Computed values

Hf5ZrZn2O2 (space group Amm2, orthorhombic), P = 4 GPa by HSE → theoretical energy gap 0.0 eV
C13H11Br2N2Sb (space group Cm, monoclinic) by r²SCAN → unit-cell edge length a 8.011 Å, b-axis length 16.57 Å, unit-cell edge length c 5.754 Å, volumetric mass density 2.091 g cm⁻³, average nearest-neighbor distance 1.292 Å, angle β between the conventional lattice vectors a and c 97.55 degrees [experiment: a = 7.781, b = 16.546, c = 5.573 Å (single crystal, 120 K, single-crystal X-ray diffraction, on the paper's own axes)]
SiC (space group P3m1), -1% biaxial strain in the (11-20) plane by MGGAC → electron effective mass 0.36 m_e [experiment: unstrained SiC (phase not stated): electron mass = 0.6 m_e]
hexagonal ZnTiO3, ε_biax = +2% in the (0001) plane by GGA-PBEsol → ΔE vs. the undeformed cell 9.762 meV per atom, half-trace of the in-plane stress tensor (compression negative) 7.785 GPa
Mn3Fe3PtCo (space group P4mm, tetragonal) by r²SCAN → average DOS within approximately ±0.2 eV of the Fermi level 0.667 states/eV per atom, spin polarisation in the vicinity of the Fermi level -51.97 %, maximum site-projected spin moment 3.750 Bohr magnetons
Ti3V2C3N2 (space group I4/mmm, tetragonal), constrained to the Hf3V2C3N2 lattice by GGA-PBEsol → theoretical energy gap 0.0 eV
TiPt3Se6Te2 (space group P3m1, trigonal) by SCAN+rVV10 → average volume per atom 22 Å³/atom
ZrSn2S4Se2 (space group Cm, monoclinic), uniaxially strained by +1.6% along [010] by PET-OMat-S+D3(BJ) (machine-learned potential) → ΔE vs. the undeformed cell 1.771 meV per atom, uniaxial tensile stress (negative in compression) 1.522 GPa